Calculated properties

Compound, Symmetry, System, expt., Theory, Calculated Eg^dir [eV]
BGSe, #7, using the r2SCAN-rVV10 relaxed structure, band gap = 2.91 eV (80 K), DD-RSH-CAM with spin-orbit coupling, 3.00